Computed values

r²SCAN+rVV10 gives lithium hydrogen difluoride (R-3m, rhombohedral) a volume of 8 Å³/atom.

r²SCAN+rVV10 gives LiInH4 (I4_1/a, tetragonal) a volume of 11 Å³/atom.

r²SCAN+rVV10 predicts that InSb2S4I (C2/m) has a volume of 25 Å³/atom.

r²SCAN+rVV10 gives rubidium hexafluoronickelate(IV) (Fm-3m, cubic) a volume of 16 Å³/atom. Experimentally, it has a volume of 16.83 Å³/atom (diffraction).

r²SCAN+rVV10 predicts that BaMg4Ge2 (P4_2/mnm, tetragonal) has a volume of 24 Å³/atom.

r²SCAN+rVV10 predicts that TlPb2Se2F (P3m1, trigonal) has a volume of 26 Å³/atom.

r2SCAN predicts that chalcopyrite silver indium telluride has a volume of 34 Å³/atom. When it is measured, the volume is 33.02 Å³/atom (diffraction).

PBEsol gives Ca2YAg3Pb3 (P-6m2, hexagonal) a volume of 25 Å³/atom.